compound	symmetry	system	method	remark	result	experiment
tetragonal Ni6AlSi	P4/mmm	-	PBEsol	doubtful	electronic density of states near the Fermi level (within about 0.4 eV) 0.704 states/eV per atom	-
hexagonal CrTaS4	P-6m2	Sn on the Cr site, 1 in 4	rev-vdW-DF2	-	electronic density of states near the Fermi level (within about 0.4 eV) 0.586 states/eV per atom; spin polarization P close to the Fermi level 1.73 %; net spin magnetization integrated over the cell 3.946 μB; largest atomic spin magnetic moment 1.458 μB	-
cubic TiGa3	Pm-3m	neutral antisite Ti on the Ga sublattice, 32-atom cell, Ga-rich	rVV10	doubtful: it includes the strain energy of another functional's geometry	formation energy -0.03 eV	-
CdZnSnO4	Pmma	Bi substituting for Sn, 1 in 4	PBE+D3	-	calculated largest spacing between adjacent energy levels near the Fermi level 0.708 eV; calculated occupied-unoccupied gap 0.000 eV	-
chalcopyrite CdSiAs2	I-42d	Ag on the Cd site, 1 in 8	MACE-MPA-0 (machine-learned potential)	-	ΔE_sub 0.65 eV	-
monoclinic FeTi2S4	C2/m	(001)-oriented surface, 15.0 Å film	LDA	doubtful	work function 5.24 eV	-
MnS	Fm-3m	(110) surface, 6.8 Å film	PBEsol	-	work function 4.01 eV	-
vacancy-ordered layered perovskite Cs3Bi2Br9	-	-	PBEsol	-	lattice parameter along the a axis 7.911 Å; lattice constant c 9.811 Å; volumetric mass density 4.796 g/cm³; mean NN distance 3.034 Å; average distance from Bi to its 6 nearest neighbors 2.842 Å	a = 7.98, c = 9.87 Å (powder X-ray diffraction), density 4.65 g/cm³
LiLa2TaO6	P21/c	(010) surface, 5.8 Å film	vdW-DF-cx	-	electron affinity χ 1.48 eV	-
fcc Li	-	(110)-oriented surface, 9.2 Å film	PBEsol	-	mean NN distance 3.035 Å; distance between the top and bottom atomic planes of the slab 7.667 Å; shortest interatomic distance d_min 3.035 Å	-
triclinic ordered ZrSe0.75S1.25	P1	-	r2SCAN+D3(BJ)	-	mean atomic volume 21.4 Å³ per atom	-
tetragonal FeTe	P4/nmm	ultrathin sheet, 3 layers	PBE+D3(BJ)	-	cleavage energy E_cl 0.62 J/m²	-
Sb2SeSI2	Pmc21	-	TPSS	doubtful: it includes the strain energy of another functional's geometry	alloy formation enthalpy from the Pnma parent compounds SbSeI and SbSI 3.577 meV/atom	-
trigonal ordered Sn0.5Ge0.5	P-3m1	(10-10)-oriented surface, 7.4 Å film, hydrogen-capped	PBE	-	electronic density of states near the Fermi level (within about 0.2 eV) 0.052 states/eV per atom; γ (relative to bulk and molecular H2) 0.278 J/m²	-
trigonal TiMoN2	P-3m1	-	PET-OMAD-S (machine-learned potential)	-	mean atomic volume 9.6 Å³ per atom	-
cubic Li2PdIn	F-43m	Ga on the In site, 1 in 8	PBEsol	-	lattice parameter along the a axis 6.269 Å; average nearest-neighbor distance at the 8-coordinate dopant site 2.605 Å; lattice volume change on a per-atom basis -1.710 %	-